DFT results

At the r2SCAN level, LaFeIrSi2 [I-4m2] shows a volume of 17.0 Å^3/atom.
According to rev-vdW-DF2, In₃Al₃SeSTe₄ [#8] has a volume of 31.6 Å^3/atom.
At the PET-OMat-S (machine-learned potential) level, Ti₂TaNb₈ [#12] shows a volume of 18.1 Å^3/atom.
At the r2SCAN level, Co₂FeIn [#71] shows a volume of 13.1 Å^3/atom. Experiment gives Co2FeIn (Fm-3m) a volume of 11.67 Å³/atom (diffraction).